Computed values

| crystal | method | volume [Å³ per atom] | experiment |
|---|---|---|---|
| half-Heusler MgCuSb | AM05 | 19.9 | volume 19.55 Å³/atom (diffraction) |